Simulation summary

compound  symmetry  case  functional  remark  result  observed
monoclinic AsCd₂Ge₂P₃  C2  -  a search for surface states (r2SCAN)  may differ on a face or cut of like energy  computed intrusion of empty surface bands into the bulk gap 0.14 eV; computed band gap narrowing due to occupied surface states 0.00 eV; computed portion of the bandgap spanned by surface states 0.14 eV  -
orthorhombic O₅SrTi₂  Pmmn  -  r²SCAN  -  ρ 3.99 g/cm3; E_hull (compound itself excluded from the hull) 17 meV/atom; cohesive energy 6.56 eV per atom  -
rhombohedral As₃Bi  R-3m  -  HSE06 with spin-orbit coupling  -  computed E_gap 0.0 eV  -
M'-LuTaO4  P2/c  ion: Cu, by: interstitial, directions: 1  a search for hops corrected in HSE06 (with a learned potential, which alone relaxed some or all structures)  -  lowest barrier to long-range interstitial Cu migration with the HSE06 hybrid functional 0.753 eV  -
monoclinic K₄(CO₃)₂·3H₂O  C2/c  -  HSE06  -  computed Eg^dir 6.13 eV  -
Ba3O2Br  P-3m1  (01-12) surface  r²SCAN  -  r2SCAN molecular adsorption energy of N₂ -0.87 eV  -
triclinic Fe₉Mn₃Rh (010) surface  P1  -  r²SCAN  -  surface energy σ 2.3 J m⁻²  -
O3-NaO₂Rh  -  -  r²SCAN  -  computed E_gap 1.7 eV  band gap 1.8 eV (298 K, UV-vis diffuse reflectance)
orthorhombic C₂SiV₅  Immm  -  r²SCAN  -  ρ 5.75 g/cm3; E_hull (compound itself excluded from the hull) 93 meV/atom; cohesive energy 5.94 eV per atom; total DOS at the Fermi energy 0.55 per eV per atom  -
triclinic Cr₂F₁₂Mg  P-1  -  r2SCAN+rVV10  -  rigidity modulus 19 GPa; Young's modulus (Y) 47 GPa  -
tetragonal GeHfO₄  I4₁/amd  -  r²SCAN  -  electronic dielectric permittivity εel (r2SCAN meta-GGA) 4.00  -
tetragonal Ag₂BiTb₅  I4/mcm  -  r²SCAN  -  ρ 9.25 g/cm3; E_hull (compound itself excluded from the hull) 16 meV/atom; total DOS at the Fermi energy 0.85 per eV per atom  -
Fe7Ir  P-6m2  -  r²SCAN  -  volume per atom 13 A^3/atom  -
orthorhombic O₃₂Sn₁₅Ti (011) surface  Fmmm  -  r²SCAN  -  surface energy σ 1.4 J m⁻²  -
triclinic Fe₁₅P₆₄W  P1  -  r2SCANh  -  volume per atom 14 A^3/atom  -
MoGeAs  C2/m  (10-1) surface  r²SCAN  -  vacuum work function 4.7 eV  -
tetragonal Al₂BeN₄Si  I-42m  -  HSE06  -  formation energy -1.4 eV per atom  -
monoclinic C₃La₂Mo₂  C2/m  -  r²SCAN  -  formation energy -0.3 eV per atom  -
orthorhombic Bi₅HgNa₆  Cmmm  -  r2SCAN+rVV10  -  total magnetic moment per atom 0.0 Bohr magnetons per atom  -
Pb3TiO6  C2/m  -  r²SCAN  -  total magnetic moment per atom 0.0 Bohr magnetons per atom  -
TaSi  Cmcm  (111) surface  r²SCAN  -  vacuum work function 4.5 eV  -
monoclinic O₄PRbZn  P2₁  -  a hybrid's calculation of manganese's light (HSE06 ΔSCF on r2SCAN+U's structure, scaled to measurement)  -  emission energy Eem of Mn²⁺ 2.36 eV  -
thortveitite-type Cd₂O₇V₂ (110) surface  -  -  r²SCAN  -  E_vac − E_VBM 7.5 eV  -
hexagonal Lu₃Tl  P6₃/mmc  -  r²SCAN  -  mean E_vac for a set of vacancies 1.36 eV  -
AgZnGaTe3  Cm  (010) surface  r2SCAN+rVV10  -  E_vac − E_VBM 5.3 eV  -
cubic Cu₄DyHg  F-43m  -  r²SCAN  4f moments left out  total magnetic moment per atom 0.0 Bohr magnetons per atom  -
NaGdCu6O8  Pm-3  -  r2SCAN+U  -  computed E_gap 0.9 eV  -
monoclinic Ag₂HgSeSiTe₃  Cm  -  HSE06  -  computed E_gap 0.9 eV  -
cubic Ba₂O₆TeZn (111) surface  Fm-3m  -  r²SCAN  may be polar  surface energy σ 1.5 J m⁻²  -
tetragonal C₅Ti₄W  I4/m  -  r²SCAN  -  total magnetic moment per atom 0.0 Bohr magnetons per atom  -
orthorhombic In₃O₇Sb  Cmcm  -  HSE06  -  computed E_gap 2.3 eV  -
orthorhombic Se₄SnSrZn (010) surface  Fdd2  -  r2SCAN+rVV10  -  surface energy σ 0.6 J m⁻²  -